- LaFeAl2O6 (space group Fm-3m): PET-OMat-S (machine-learned potential) (remark: not the ground state) bulk modulus 173 GPa
- NiCoB2 (space group P21/m, no. 11): SevenNet-l3i5 (machine-learned potential) bulk modulus 296 GPa
- HfSiC2 (space group R3m, no. 160): SevenNet-l3i5 (machine-learned potential) (remark: doubtful: the cell is unstable against strain in DFT) bulk modulus 166 GPa
- nickel: LDA bulk modulus 259 GPa; vs experiment: bulk modulus = 176 GPa (polycrystal, annealed, commercial purity)
- PdNi3Ge4 (space group Pm, no. 6): PET-OMat-S (machine-learned potential) bulk modulus 129 GPa
- Fe2Co3Ni2 (space group I4mm, no. 107): MEAM (force field) bulk modulus 190 GPa
- ordered Si0.5Ge0.5 (space group P3m1, no. 156): PET-MAD-S 1.6 (machine-learned potential) bulk modulus 78 GPa
- WMo3N4 (space group Fmm2): MACE-MPA-0 (machine-learned potential) bulk modulus 420 GPa
- diamond (carbon): rev-vdW-DF2 bulk modulus 434 GPa; vs experiment: bulk modulus = 442 GPa (cubic, 298 K)
- CaCd2 (space group P63/mmc): revPBE bulk modulus 41 GPa
- MgIn3 (space group P4/mmm, no. 123), initial symmetry P4/mmm: PBE bulk modulus 36 GPa
- Li2BiNbO6 (space group R-3, no. 148): PET-OMAD-S (machine-learned potential) bulk modulus 119 GPa
- titanium disulfide (space group P-3m1, no. 164), using the SnS2 cell parameters: vdW-DF-C09 bulk modulus 10 GPa; vs experiment: TiS2 (P-3m1): bulk modulus = 45.9 GPa (by x-ray diffraction under pressure)
- titanium orthosilicate (space group F-43m, no. 216): LDA bulk modulus 121 GPa
- TaGe (space group P63/mmc): r2SCAN bulk modulus 123 GPa
- TiSiC2 (space group P3m1, no. 156): PBE bulk modulus 181 GPa